| formula | symmetry | system | functional | remark | result | measured |
|---|---|---|---|---|---|---|
| As4BGa2In | P3m1, no. 156 | - | PET-OMat-S (machine-learned potential) | - | elastic constant C11 96.42 GPa; elastic constant C12 43.93 GPa; elastic constant C13 33.72 GPa; elastic constant C33 151.6 GPa; elastic constant C44 -26.62 GPa | - |
| CdF2 | P4_2/mnm, no. 136 | - | PBEsol | - | formation energy -2.1 eV/atom | CdF2 (fluorite (C1), Fm-3m): formation enthalpy -689.7 kJ/mol, or -2.383 eV/atom (298 K) |
| CN2NbW2 | Cm, no. 8 | (001) plane strained biaxially by +1.5% | PBEsol | - | lattice constant a 7.680 Å; lattice constant b 2.940 Å; lattice constant c 5.729 Å; density 13.17 g/cm³; mean distance to the nearest neighbour 2.172 Å; shortest distance from W to its first shell of neighbours 2.144 Å | - |
| tetragonal HfO2 | - | under biaxial strain of +2% in the (001) plane, other dimensions fixed | CHGNet 0.3.0 (machine-learned potential) | without LO-TO splitting | highest zone-center phonon frequency 582 cm-1 | unstrained HfO2 (P21/c): highest zone-centre phonon 773 cm⁻¹ (Raman scattering) |
| Mn2FePd9 | P4/mmm | on the lattice of Mn2FeNi9 | r²SCAN+rVV10 | - | density of states within about 0.4 eV of the Fermi level 0.564 states/eV per atom; spin polarisation near the Fermi level -0.73 %; largest spin moment on one atom 3.729 μB | - |
| AgIn | P4/mmm, no. 123 | - | PBEsol | - | density of states within about 0.2 eV of the Fermi level 0.331 states/eV per atom; mean Fermi velocity 11.85 10⁵ m/s | - |
| hP12-WB2 | P63/mmc | -1.6% biaxial strain in the (10-10) plane | r2SCAN | - | lattice constant c 13.75 Å; density 12.72 g/cm³; mean distance to the nearest neighbour 1.921 Å; shortest distance from W to its first shell of neighbours 2.194 Å; longest distance from W to its first shell of neighbours 2.358 Å; strain normal to the (10-10) plane 0.874 % | unstrained WB2 (hexagonal): density 12.75 g/cm³; unstrained WB2 (hexagonal, P63/mmc): a = 2.983, c = 13.879 Å |
| AlAs2In2P | Cm, no. 8 | - | LDA | - | computed band gap 0.7 eV | - |
| As3Ga2In | Imm2, no. 44 | - | PBE | - | volume 26 Å³/atom | - |
| BaFe2NbO6 | R3, no. 146 | - | SCAN | - | density of states within about 0.2 eV of the Fermi level 0.661 states/eV per atom; largest spin moment on one atom 3.792 μB | - |
| AgInO3 | R3m, no. 160 | - | r2SCAN | doubtful: it includes the strain energy of another functional's geometry | formation energy -0.8 eV/atom | - |
| orthorhombic GeS | - | - | r²SCAN+rVV10 | - | computed smallest direct gap 1.329 eV | smallest direct gap 1.59 eV (single crystal, 295 K, photoreflectance) |